Calculated properties

Measurements on CuInTe2 (I-42d) find a volume of 29.33 Å³/atom (diffraction). At the PBEsol level, CuInTe2 (I-42d) shows a volume of 29.6 A^3/atom.
According to HSE06, RuPdAs (F$\bar{4}$3m) has a volume of 15.5 A^3/atom.
At the r²SCAN+D3(BJ) level, YHI$_2$ (P6$_3$/mmc) shows a volume of 26.6 A^3/atom.
According to PBEsol, Ag$_2$SbInSe$_4$ (Ama2) has a volume of 28.5 A^3/atom.
At the PBEsol level, LaRu$_2$SiP (I4mm) shows a volume of 16.9 A^3/atom.
At the r2SCAN level, Ba3Nb2SnO9 (P-3m1) (-1% biaxial strain in the (10-10) plane) shows a volume of 13.8 A^3/atom.
According to PBEsol, Y$_2$Zr$_2$O$_7$ (Fd$\bar{3}$m) (+3.6% uniaxial strain along [001]) has a volume of 13.1 A^3/atom.
At the HSE06 level, EuI$_3$O$_9$ (P2$_1$/c) shows a volume of 16.0 A^3/atom.
At the PBEsol level, PtIrGeSi (Pm) shows a volume of 15.1 A^3/atom.
According to HSE06+D3, CH$_4$N$_2$S (Pmc2$_1$) (at 1 GPa) has a volume of 10.1 A^3/atom.
At the LDA level, InF (Fm$\bar{3}$m) shows a volume of 18.8 A^3/atom.
According to SevenNet-l3i5 (machine-learned potential), CsAcS$_2$ (P6$_3$/mmc) has a volume of 35.6 A^3/atom.
At the PET-OMat-S (machine-learned potential) level, CaFeSb2 (P4/nmm) (at 2 GPa) shows a volume of 22.8 A^3/atom.
According to mBEEF, LiIr$_2$AuO$_6$ (R3) has a volume of 10.7 A^3/atom.
According to LDA, CuAgAl2Te4 (Aem2) has a volume of 28.2 A^3/atom.
At the HSEsol level, In$_3$S (Imm2) (remark: doubtful: it relaxed to a cell whose proportions differ from the given one's by over 8%) shows a volume of 25.5 A^3/atom.